Task: estimate the PBE+D3(BJ) result for NbSnPtS6 in Cm, No. 8 (-2.4% isotropic strain within the (010) plane).
Answer: a-axis lattice constant 12.30 Å, b 3.551 Å, lattice parameter c 8.184 Å, volumetric mass density 5.784 g/cm3, mean NN distance 2.429 Å and minimum distance from Nb to its nearest neighbors 2.339 Å

Task: estimate the GGA-PBE result for TaNb3As2P2 in Cm, No. 8 (-1.6% [010] uniaxial strain).
Answer: a-axis lattice constant 12.13 Å, b 3.349 Å, lattice parameter c 6.871 Å, volumetric mass density 8.324 g/cm3, mean NN distance 2.556 Å and minimum distance from As to its nearest neighbors 2.606 Å

Task: estimate the r2SCAN+rVV10 result for PdAs6H12O4 in C2/m, No. 12 (remark: doubtful: two programs disagree under rev-vdW-DF2).
Answer: a-axis lattice constant 13.83 Å and interaxial angle β in the conventional cell 102.6 deg

Task: estimate the GGA-PBE result for Sc4AlN5 in I4/mmm, No. 139 (external pressure of 10 GPa).
Answer: a-axis lattice constant 3.106 Å, lattice parameter c 21.76 Å, volumetric mass density 4.380 g/cm3, mean NN distance 2.122 Å, minimum distance from N to its nearest neighbors 2.052 Å and maximum distance from N to its first-shell neighbors 2.269 Å

Task: estimate the GGA-PBEsol result for Ta2WC3 in C2/m (-2.4% uniaxial strain along [010]).
Answer: a-axis lattice constant 13.61 Å, b 3.045 Å, lattice parameter c 6.295 Å, volumetric mass density 15.21 g/cm3, mean NN distance 2.185 Å and minimum distance from Ta to its nearest neighbors 2.189 Å

Task: estimate the GGA-PBEsol result for PtCuAl2 in P2/m, No. 10 (+3% isotropic strain within the (001) plane).
Answer: a-axis lattice constant 4.551 Å, b 2.916 Å, lattice parameter c 4.731 Å, volumetric mass density 8.947 g/cm3, mean NN distance 2.580 Å and minimum distance from Pt to its nearest neighbors 2.580 Å

Task: estimate the GGA-PBEsol result for Si4CGe3 in Amm2.
Answer: a-axis lattice constant 3.711 Å, b 7.473 Å, lattice parameter c 10.54 Å, volumetric mass density 3.890 g/cm3 and mean NN distance 2.165 Å

Q: What does PBE+U give for Sr4V2CO9 in Imm2, No. 44?
A: The a-axis lattice constant is 4.894 Å, the b is 18.66 Å and the lattice parameter c is 5.018 Å.

Q: What does GGA-PBEsol give for BaTe2 in I4/mcm, No. 140 (+2% isotropic strain within the (001) plane)?
A: The a-axis lattice constant is 7.208 Å, the lattice parameter c is 8.786 Å, the volumetric mass density is 5.712 g/cm3, the mean NN distance is 3.056 Å, the minimum distance from Te to its nearest neighbors is 2.806 Å and the maximum distance from Te to its first-shell neighbors is 2.806 Å.
Measurements on unstrained BaTe2 (I4/mcm) find a = 7.181, c = 8.898 Å (single crystal, single-crystal X-ray diffraction).

Task: estimate the GGA-PBEsol result for Al2AsSb in R3m.
Answer: a-axis lattice constant 4.188 Å, lattice parameter c 20.57 Å, volumetric mass density 3.995 g/cm3, mean NN distance 2.518 Å, minimum distance from As to its nearest neighbors 2.466 Å and maximum distance from As to its first-shell neighbors 2.528 Å

Task: estimate the GGA-PBE result for TiO2 in P6222, No. 180.
Answer: a-axis lattice constant 5.756 Å, lattice parameter c 6.324 Å, volumetric mass density 2.192 g/cm3, mean NN distance 1.822 Å and smallest separation between any titanium atom and another atom 1.822 Å
As measured, TiO2 (phase not stated) has a density of 4.24 g/cm³ (given as specific gravity).

Task: estimate the GGA-PBE result for ReMoO6 in Cmmm, No. 65 (-0.75% isotropic strain within the (100) plane).
Answer: a-axis lattice constant 7.412 Å, b 12.72 Å, lattice parameter c 7.533 Å, volumetric mass density 5.303 g/cm3, mean NN distance 1.880 Å and minimum distance from Mo to its nearest neighbors 1.893 Å

Task: estimate the rev-vdW-DF2 result for NiBrI in R3m (-1% biaxial strain in the (0001) plane).
Answer: a-axis lattice constant 3.759 Å, lattice parameter c 18.47 Å, volumetric mass density 5.851 g/cm3, mean NN distance 2.607 Å, minimum distance from Ni to its nearest neighbors 2.577 Å and maximum distance from Ni to its first-shell neighbors 2.665 Å

Task: estimate the GGA-PBEsol result for ZrTi3Si4 in Pmm2, No. 25.
Answer: a-axis lattice constant 3.659 Å and volumetric mass density 4.742 g/cm3

Task: estimate the GGA-PBEsol result for rocksalt BaTe.
Answer: a-axis lattice constant 6.969 Å, volumetric mass density 5.200 g/cm3, mean NN distance 3.484 Å, minimum distance from Te to its nearest neighbors 3.484 Å and maximum distance from Te to its first-shell neighbors 3.484 Å
In experiments on it, a = 6.99 Å (powder, X-ray diffraction) and the density is 5.13 g/cm³ (298 K).

Q: What does GGA-PBE give for rocksalt ZrC?
A: The a-axis lattice constant is 4.702 Å, the volumetric mass density is 6.596 g/cm3 and the mean NN distance is 2.351 Å.
In experiments on ZrC (Fm-3m), a = 4.68 Å (fcc) and the density is 6.73 g/cm³ (cubic, 293 K).

Task: estimate the r²SCAN result for Mg2CdZn2Te5 in Imm2, No. 44 (-1.5% isotropic strain within the (010) plane).
Answer: a-axis lattice constant 4.401 Å, b 4.530 Å, lattice parameter c 31.45 Å, volumetric mass density 4.926 g/cm3, mean NN distance 2.713 Å and minimum distance from Te to its nearest neighbors 2.647 Å

Task: estimate the GGA-PBEsol result for zeta phase FeZn13 (-0.8% isotropic strain within the (001) plane).
Answer: a-axis lattice constant 10.49 Å, b 7.371 Å, lattice parameter c 5.013 Å, volumetric mass density 7.901 g/cm3, mean NN distance 2.519 Å and minimum distance from Zn to its nearest neighbors 2.506 Å
In experiments on FeZn13 (C2/m), a = 13.424, b = 7.608, c = 5.061 Å (on the paper's own axes). In experiments on unstrained FeZn13 (monoclinic, C2/m), the density is 7.18 g/cm³.

Task: estimate the GGA-PBE result for Li2NbBiO6 in R-3, No. 148 (+2.25% isotropic strain within the (0001) plane).
Answer: a-axis lattice constant 5.384 Å, lattice parameter c 14.16 Å, volumetric mass density 5.768 g/cm3, mean NN distance 2.018 Å, minimum distance from O to its nearest neighbors 2.002 Å and maximum distance from O to its first-shell neighbors 2.147 Å

Task: estimate the GGA-PBEsol result for 211 MAX phase Nb2AlC (-0.8% isotropic strain within the (11-20) plane).
Answer: a-axis lattice constant 3.076 Å, lattice parameter c 13.73 Å, volumetric mass density 6.592 g/cm3, mean NN distance 2.326 Å, minimum distance from C to its nearest neighbors 2.157 Å and maximum distance from C to its first-shell neighbors 2.168 Å
When unstrained Nb2AlC (P63/mmc) is measured, a = 3.107, c = 13.888 Å (polycrystal, aluminium-poor samples) and the density is 6.5 g/cm³ (theoretical density from lattice parameters).

Task: estimate the rev-vdW-DF2 result for Sn2Ge2Se3Te in Pm.
Answer: a-axis lattice constant 4.623 Å, b 4.079 Å, lattice parameter c 11.32 Å, volumetric mass density 5.816 g/cm3, mean NN distance 2.687 Å and interaxial angle β in the conventional cell 90.64 deg

Q: What does GGA-PBEsol give for Al6P5As in P3m1, No. 156 (external pressure of 2 GPa)?
A: The a-axis lattice constant is 3.862 Å, the lattice parameter c is 18.91 Å, the volumetric mass density is 2.663 g/cm3, the mean NN distance is 2.355 Å, the minimum distance from P to its nearest neighbors is 2.349 Å and the maximum distance from P to its first-shell neighbors is 2.359 Å.

Q: What does GGA-PBEsol give for L10 NiFe in P4/mmm, No. 123 (+3% isotropic strain within the (110) plane)?
A: The a-axis lattice constant is 2.456 Å, the lattice parameter c is 3.640 Å, the volumetric mass density is 8.684 g/cm3, the mean NN distance is 2.456 Å, the minimum distance from Ni to its nearest neighbors is 2.456 Å and the maximum distance from Ni to its first-shell neighbors is 2.558 Å.
In experiments on unstrained NiFe (P4/mmm), a = 2.533, c = 3.582 Å (diffraction). In experiments on unstrained NiFe (tetrataenite, P4/mmm), the density is 8.275 g/cm³ (calculated from cell).

Task: estimate the GGA-PBEsol result for HfZr2Ti2N5 in Immm, No. 71.
Answer: a-axis lattice constant 3.120 Å, b 4.425 Å, lattice parameter c 15.65 Å, volumetric mass density 8.097 g/cm3, mean NN distance 2.183 Å and minimum distance from Hf to its nearest neighbors 2.186 Å

Q: What does r²SCAN give for Se in C2/m, No. 12 (external pressure of 4.5 GPa)?
A: The a-axis lattice constant is 6.661 Å, the b is 3.725 Å, the lattice parameter c is 5.175 Å, the volumetric mass density is 6.130 g/cm3, the mean NN distance is 2.626 Å and the minimum distance from Se to its nearest neighbors is 2.607 Å.
As measured, Se (α, blue, hexagonal, P3121) at ambient pressure has a density of 4.79 g/cm³ (293 K).

Task: estimate the GGA-PBEsol result for MoCu in R-3m, No. 166.
Answer: a-axis lattice constant 2.641 Å, lattice parameter c 13.54 Å, volumetric mass density 9.716 g/cm3 and mean NN distance 2.641 Å

Q: What does GGA-PBE give for Sc2In2AlN5 in I4mm, No. 107 (+2.4% [001] uniaxial strain)?
A: The a-axis lattice constant is 3.186 Å, the lattice parameter c is 23.15 Å, the volumetric mass density is 5.887 g/cm3, the mean NN distance is 2.170 Å, the minimum distance from N to its nearest neighbors is 2.057 Å and the maximum distance from N to its first-shell neighbors is 2.713 Å.

Q: What does GGA-PBEsol give for ZrGeTiSiO8 in I-4m2, No. 119 (external pressure of 10 GPa)?
A: The a-axis lattice constant is 6.391 Å, the lattice parameter c is 6.121 Å, the volumetric mass density is 4.886 g/cm3, the mean NN distance is 1.757 Å and the average Zr-site bond length (4 nearest neighbors) is 2.009 Å.

Task: estimate the GGA-PBE result for Ba2MgF6 in P-3m1, No. 164.
Answer: a-axis lattice constant 4.282 Å, lattice parameter c 9.773 Å, volumetric mass density 4.419 g/cm3 and mean NN distance 2.369 Å

Q: What does GGA-PBEsol give for Ti2SeS in Pmc21, No. 26?
A: The a-axis lattice constant is 3.338 Å, the b is 6.022 Å, the lattice parameter c is 6.292 Å, the volumetric mass density is 5.430 g/cm3 and the mean NN distance is 2.448 Å.

Q: What does GGA-PBE give for Ge5STe4 in I4/mmm (at 1.5 GPa)?
A: The a-axis lattice constant is 4.150 Å, the lattice parameter c is 29.21 Å, the volumetric mass density is 5.979 g/cm3, the mean NN distance is 2.832 Å and the average Ge-site bond length (6 nearest neighbors) is 2.933 Å.

Task: estimate the GGA-PBE result for ZrSiO4 in P2/c, No. 13 (external pressure of 6 GPa).
Answer: a-axis lattice constant 5.289 Å, b 5.368 Å, lattice parameter c 5.280 Å, volumetric mass density 4.566 g/cm3, mean NN distance 1.815 Å and minimum distance from O to its nearest neighbors 1.769 Å
Measurements on ZrSiO4 (zircon, I41/amd) at ambient pressure find a density of 4.68 g/cm³ (298 K, approximate).